- rhombohedral CCsO3 (R-3c): r²SCAN+D3(BJ) volume 23.0 Å³ per atom
- monoclinic Co2Ir5RhZr8 (Cm): r2SCAN meta-GGA volume 17.8 Å³ per atom
- monoclinic ordered CdI1.5Br0.5 (Pm): HSE06+D3 volume 35.6 Å³ per atom
- hexagonal AuC2CuV4 (P-6m2): r2SCAN meta-GGA volume 11.8 Å³ per atom
- rutile-type ZrO2 (P42/mnm): r2SCAN meta-GGA volume 12.9 Å³ per atom [expt.: ZrO2 (P21/c): volume = 11.72 Å³/atom (diffraction)]
- 2H-CuO2Y (P63/mmc): SevenNet-l3i5 (machine-learned potential) volume 15.7 Å³ per atom
- orthorhombic Cd4HgS4Te (Imm2): PET-OMat-S (machine-learned potential) volume 28.2 Å³ per atom
- orthorhombic Ga2In3MgO8 (Imm2): SevenNet-0 (machine-learned potential) volume 12.8 Å³ per atom
- CsHgFCl2 (P21/m): r2SCAN meta-GGA volume 28.4 Å³ per atom
- Ti9Zn3C2N (P-3m1): PET-MAD-S 1.6 (machine-learned potential) volume 13.9 Å³ per atom
- tetragonal AgAuBaGe2 (I-4m2): GGA-PBEsol volume 22.1 Å³ per atom
- monoclinic Au4Fe2Pd3 (C2/m): r²SCAN+rVV10 volume 15.4 Å³ per atom
- Hf4Fe4Ir2Rh2Al3In (Fmm2): GGA-PBEsol volume 14.6 Å³ per atom
- monoclinic Au3In2Pd4 (C2/m): HSE06 hybrid DFT volume 16.9 Å³ per atom
- PdIn2 (Fm-3m): r2SCAN meta-GGA volume 21.8 Å³ per atom
- monoclinic AlGa2InSe6 (C2/c): r2SCAN meta-GGA volume 24.0 Å³ per atom
- CsTl4I5 (Immm): PET-OMat-S (machine-learned potential) volume 48.2 Å³ per atom
- tetragonal Br2Ca3ClP (P4/mmm): vdW-DF2 volume 29.5 Å³ per atom
- orthorhombic KCO2H (Cmcm): SevenNet-l3i5 (machine-learned potential) volume 14.8 Å³ per atom
- Mg2SeS (P-4m2): HSE06 hybrid DFT volume 24.4 Å³ per atom
- Ca2Au3Al4Si2 (Cmmm): MACE-MPA-0 (machine-learned potential) volume 19.9 Å³ per atom
- monoclinic As5Sb3Sc10Se2 (Pm): HSE06 hybrid DFT volume 21.8 Å³ per atom
- monoclinic Ag4CdHgSe2Si2Te6 (Cm): r2SCAN meta-GGA volume 30.0 Å³ per atom
- trigonal LiLuTe2 (P-3m1): SCAN+rVV10 volume 27.2 Å³ per atom
- TaWNb2Co6Al6 (I4mm): GGA-PBEsol volume 13.5 Å³ per atom
- monoclinic La4Mg3Sn4Zn (C2/m): GGA-PBEsol (remark: doubtful: it relaxed to a cell whose proportions differ from the given one's by over 8%) volume 27.3 Å³ per atom
- tetragonal CuEuOSe (P4/nmm): r2SCAN meta-GGA volume 17.6 Å³ per atom
- triclinic AgCd2Ge2Li3Se6Te2 (P1): r2SCAN meta-GGA volume 26.5 Å³ per atom
- tetragonal La2N2Te2Ti (I4/mmm): HSE06 hybrid DFT volume 21.6 Å³ per atom
- orthorhombic Au4Li2Pd (Immm): r2SCAN meta-GGA volume 16.0 Å³ per atom
- TiVO4 (I41md): GGA-PBEsol volume 10.0 Å³ per atom
- trigonal CoIr2Ru3 (P-3m1): GGA-PBEsol volume 13.2 Å³ per atom